Calculated properties

Task: estimate the HSE06@PBE result for a (11-20) slab of SrPbTe<sub>2</sub> (#166) (4.7 Å slab).
Answer: calculated band gap 2.8 eV

Q: What does PET-OMAD-S (machine-learned potential) give for AlGaMgO4 (R3m)?
A: The volume is 10 Å³ per atom.

Task: estimate the DFT (PBE) result for HfWN<sub>2</sub> (#187).
Answer: density of states within about 0.2 eV of the Fermi level 0.290 states/eV per atom, mean Fermi velocity 2.657 10⁵ m/s, shear modulus (Hill average) 153.4 GPa, Young's modulus (Hill average) 391.7 GPa, elastic constant C11 542.9 GPa and elastic constant C12 194.7 GPa

Q: What does DFT (PBE) give for a (11-20) slab of Sc<sub>2</sub>InAlN<sub>4</sub> (#156) (6.9 Å slab)?
A: The electron affinity is 2.9 eV.

Q: What does DFT (LDA) give for a (11-20) slab of In<sub>5</sub>P<sub>4</sub>As (#160) (4.2 Å slab)?
A: The electron affinity is 3.7 eV.

Task: estimate the DFT (PBE) result for orthorhombic tridymite (SiO2) (C2221).
Answer: volume 16 Å³ per atom
Experimentally, it has a volume of 15.08 Å³/atom (diffraction).

Q: What does DFT (LDA) give for a (11-20) slab of ScCdInO<sub>4</sub> (#160) (6.8 Å slab)?
A: The ionization potential is 5.9 eV.

Task: estimate the DFT (r2SCAN) result for a neutral nitrogen monovacancy (next to 6 Hf) in Hf<sub>2</sub>TiCN<sub>2</sub> (#156) (supercell of 24 atoms).
Answer: density of states within about 0.4 eV of the Fermi level 0.310 states/eV per atom

Q: What does DFT (PBE) give for a (10-10) slab of CoAl<sub>2</sub> (#164) (9.5 Å slab)?
A: The surface energy is 1.1 J/m².

Q: What does PBE+D3 give for a nanosheet of CuInP<sub>2</sub>Se<sub>6</sub> (#163) (1-layer-thick film)?
A: The electron affinity is 4.4 eV.

Q: What does DFT (r2SCAN) give for a neutral mercury antisite on the zinc site (site 3 of 3) in MgHgZn<sub>3</sub>S<sub>5</sub> (#8) (pure-element reservoirs, 30-atom supercell) (remark: doubtful: it includes the strain energy of another functional's geometry)?
A: The defect formation energy is 1.6 eV.

Q: What does DFT (r2SCAN) give for the (10-10) surface of wurtzite AlAs (P63mc) (7.0 Å film)?
A: The surface energy is 0.7 J/m².

Task: estimate the DFT (PBEsol) result for a (100) slab of Rb<sub>2</sub>PdAgF<sub>6</sub> (#139) (6.1 Å slab).
Answer: mean distance to the nearest neighbour 2.171 Å, distance between the film's outermost nuclei 5.533 Å and shortest distance between two atoms 1.941 Å

Task: estimate the DFT (PBE) result for a bromine dopant on a tellurium site in a sheet of Sb<sub>2</sub>Se<sub>2</sub>Te (1 out of 7).
Answer: calculated widest gap near the Fermi level 0.715 eV and calculated gap between filled and empty levels 0.000 eV

Q: What does DFT (PBEsol) give for InN (#216)?
A: The lattice constant a is 4.980 Å.
Experimentally, it has a = 4.98 Å (cubic, 300 K).

Task: estimate the DFT (PBE) result for Zn<sub>4</sub>HfSnO<sub>8</sub> (#216) (remark: doubtful: it includes the strain energy of another functional's geometry).
Answer: energy of mixing from Zn2SnO4 and Zn2HfO4 in the Fd-3m structure -1.719 meV/atom

Q: What does DFT (LDA) give for a (100) slab of tetragonal Sr<sub>2</sub>MgWO<sub>6</sub> (8.3 Å slab)?
A: The electron affinity is 3.7 eV.

Task: estimate the DFT (PBEsol) result for TaNbW2O8 (Cmm2).
Answer: lowest optical phonon at the zone centre (negative if imaginary) 112.3 cm⁻¹

Q: What does DFT (PBEsol) give for a (111) slab of Pt (6.8 Å slab)?
A: The mean distance to the nearest neighbour is 2.769 Å, the distance between the film's outermost nuclei is 4.549 Å and the shortest distance between two atoms is 2.769 Å.

Q: What does PBE0@PBE give for a nanosheet of WMoO<sub>6</sub> (#6) (2-layer slab) (remark: doubtful)?
A: The electron affinity is 6.2 eV.

Q: What does DFT (LDA) give for a (010) slab of arsenopyrite-type FeSbS (11.7 Å slab) (remark: doubtful: it includes the strain energy of another functional's geometry)?
A: The surface energy is 1.5 J/m².

Q: What does SevenNet-0 (machine-learned potential) give for a neutral Nb vacancy in fluorite-type NbH2 (Fm-3m) (48-atom cell, Nb-rich)?
A: The defect formation energy is 1.1 eV.

Task: estimate the HSEsol result for a nanosheet of MoSeTe (#31) (2-layer slab).
Answer: calculated band gap 0.3 eV

Q: What does PBE+D3(BJ) give for Bi<sub>3</sub>SbTe<sub>6</sub> (#8)?
A: The energy of formation is -0.2 eV per atom.

Task: estimate the LAK result for a neutral hafnium interstitial in HfTiS<sub>4</sub> (#164) (supercell of 24 atoms) (remark: doubtful).
Answer: net spin moment of the cell 0.316 μB and largest spin moment on one atom 0.090 μB

Q: What does vdW-DF-cx give for CaF2-type CoSi<sub>2</sub>?
A: The density of states within about 0.4 eV of the Fermi level is 0.365 states/eV per atom.

Task: estimate the PET-OMat-S (machine-learned potential) result for a (001) slab of scheelite-type RbTcO<sub>4</sub> (13.1 Å slab).
Answer: surface energy 0.1 J/m²

Q: What does DFT (PBE) give for a (110) slab of chalcopyrite-type ZnGeP<sub>2</sub> (3.8 Å slab) (remark: doubtful: it includes the strain energy of another functional's geometry)?
A: The surface energy is 0.6 J/m².

Task: estimate the DFT (r2SCAN) result for Ba substituting for Rb in vacancy-ordered double perovskite Rb2SnBr6 (Fm-3m) (1 in 8).
Answer: lattice constant a 10.71 Å, mean distance from the doped site to its 12 nearest neighbours 3.653 Å and change in volume per atom -1.310 %

Q: What does PET-MAD-S 1.6 (machine-learned potential) give for Mg8Si3Ge (Pm-3m)?
A: The transverse speed of sound in a polycrystal is 4.607 km/s and the elastic Debye temperature is 545.8 K.

Q: What does DFT (PBE) give for Nb3W (Fm-3m)?
A: The lattice constant a is 6.533 Å, the density is 11.02 g/cm³, the mean distance to the nearest neighbour is 2.829 Å and the shortest distance between two atoms is 2.829 Å.

Task: estimate the DFT (PBEsol) result for Na2Li2InVO6 (Cm).
Answer: mean distance from Li to its 4 nearest neighbours 2.271 Å and mean distance from Na to its 4 nearest neighbours 2.248 Å